DFT results

Calculations on orthorhombic Re2FeB2 in #71 (spin-paired calculation) with r²SCAN yield a bulk elastic modulus of 384 GPa. With r²SCAN, we obtain for NdRu3B2 in P6/mmm a ρ of 9.68 g/cm3, an energy above the convex hull of competing phases of 38 meV atom⁻¹ and a Fermi-level density of states of 0.62 per eV per atom. Calculations on monoclinic RbPd3O6 in #8 with HSE06+D3 yield a largest atom-resolved magnetic moment of 0.56 μB, a magnetisation μ0M of 0.00 T and an energy change from FM to the most stable non-FM ordering of 0.0 meV per magnetic atom. Calculations on orthorhombic Fe5CoP3 in #38 with r²SCAN yield a largest atom-resolved magnetic moment of 2.56 μB, a magnetisation μ0M of 1.00 T and an energy change from FM to the most stable non-FM ordering of 34 meV per magnetic atom. With GGA-PBE, we obtain for SrAuAl2Si in I4mm a ρ of 5.90 g/cm3, an energy above the convex hull of competing phases of -62 meV atom⁻¹, a cohesive energy Ec of 3.76 eV/atom and a Fermi-level density of states of 0.26 per eV per atom. Calculations on tetragonal BaLuHgF7 in #107 with r²SCAN yield a high-frequency dielectric constant ε∞ (r2SCAN) of 2.77. With r2SCAN+U, we obtain for Na2NiFe2O5 in P21/m a formation energy per atom of -1.68 eV/atom. As measured, Ir0.2Os0.8 (alloy, P63/mmc) has a bulk modulus of 420 GPa (synchrotron powder XRD in a diamond anvil cell). Calculations on Os4Ir in R3m with r²SCAN yield a bulk elastic modulus of 420 GPa.